Compound & Symmetry & experiment & Functional & Formation energy from the elements [eV atom⁻¹] \\
\hline
FeNi12Si3 & P4/mmm & - & r²SCAN & -0.3 \\
Y2MgCoC & P4/mmm & - & r²SCAN & -0.2 \\
Ta4CoAl & P4/mcc & - & r²SCAN & -0.2 \\
Ca2Al3Sn & R-3m & - & r²SCAN & -0.4 \\
Mn2Rh2O7 & Fd-3m & - & r2SCAN+U & -1.3 \\
ZrCoAl & P-62m & - & r²SCAN & -0.5 \\
SiSe2 (silicon diselenide) & I4/mcm & SiSe2 (Ibam): formation enthalpy -180 kJ/mol (298 K, thermochemical tables) & r2SCAN+rVV10 & -0.5 \\
ErCdGa & P-62m & - & r²SCAN & -0.6 \\
BiCuO2 & Immm & - & r²SCAN & -0.9 \\
Cs3Bi & Fm-3m & - & r2SCAN+rVV10 & -0.5 \\
SrHfS3 (strontium hafnium sulfide) & C2/m & - & r²SCAN & -2.0 \\
Cs2RbInCl6 & Pmmn & - & r2SCAN+rVV10 & -2.0 \\
Pd6Bi2P & Fm-3m & - & r²SCAN & -0.3 \\
C12H13Cl3O & P2_1 & - & r2SCAN+rVV10 & -0.2 \\
Pd3Cu & P6_3/mmc & - & r²SCAN & 0.0 \\
Hf3Ni2Zn9 & Immm & - & r²SCAN & -0.3 \\
Sr4BiSbO & Cmcm & - & r2SCAN+rVV10 & -1.8 \\
FrBi2S4 & P-1 & - & r2SCAN+rVV10 & -0.7 \\
BaCa4Au2 & P2_1/m & - & r²SCAN & -0.5 \\
ordered Cs0.5Rb0.5TlF2 & P2/m & - & r²SCAN & -2.3 \\
Y3PtAl3Sn2 & P-62m & - & r²SCAN & -0.9 \\
Mg2CoRuP2 & Ibam & - & r²SCAN & -0.6 \\
Na2GaMoF8 & Cmmm & - & r2SCAN+U & -2.9 \\
Y4Co3Al16 & P4/mmm & - & r²SCAN & -0.5 \\
BaAgAsS4 & I-4 & - & r2SCAN+rVV10 & -0.7 \\
Sc4AgAl3 & I4/mmm & - & r²SCAN & -0.4 \\
La8P3OTe4 & R-3m & - & r2SCAN+rVV10 & -2.0 \\
LiVP2Se6 & C2 & - & r2SCAN+rVV10 & -0.6 \\
Cs2TlAcBr6 & P2_1/c & - & r2SCAN+rVV10 & -1.9 \\
SrPtP2 & Cmcm & - & r²SCAN & -1.0 \\
Pu4Sb2AsN2 & C2/m & - & r²SCAN & -1.3 \\
ZrNiP & P-6m2 & - & r²SCAN & -1.3 \\